Na3O8RhV3 in C2/m | r2SCAN | largest local magnetic moment (spin contribution): 1.720 μ_B
Bi2FeO6Sc in R3 | PBE | largest local magnetic moment (spin contribution): 3.717 μ_B
AgCrS2 in R3m, spins alternating (0001) planes | PBEsol | largest local magnetic moment (spin contribution): 2.806 μ_B | total energy with respect to the ferromagnetically initialized calculation: -8.42 meV per Cr atom; vs expt.: AgCrS2 (R3m): ordered moment 2.66 μB (for Cr, 1.5 K, neutron powder diffraction)
AgCrZrSe4 in P2/m | r2SCAN | largest local magnetic moment (spin contribution): 3.135 μ_B
BiBrMn2 in P3m1, at the lattice parameters of Mn2BiCl | r2SCAN | largest local magnetic moment (spin contribution): 4.225 μ_B
F3LiNi in R-3 | PBE+U | largest local magnetic moment (spin contribution): 1.840 μ_B
Ni2O4Rb3 in Cc | PBE+U | largest local magnetic moment (spin contribution): 1.990 μ_B
AsLiO4V in Cmcm | PBE+U | largest local magnetic moment (spin contribution): 2.680 μ_B
AgCrSe2 in R3m, AFM, alternating (10-11) planes | HSE03 | largest local magnetic moment (spin contribution): 3.057 μ_B; vs expt.: AgCrSe2 (layered R3m, ordered Ag): ordered moment 2.58 μB (for Cr, 1.5 K, neutron powder diffraction)
B3Eu2Fe17 in R-3m | PBE+U | largest local magnetic moment (spin contribution): 6.730 μ_B
BaCaCr2O6 in P4/mmm, -3% (001) biaxial strain | PBE (remark: not the ground state; doubtful) | largest local magnetic moment (spin contribution): 2.028 μ_B
BiMn2O7Y in Imma | r2SCAN | largest local magnetic moment (spin contribution): 2.980 μ_B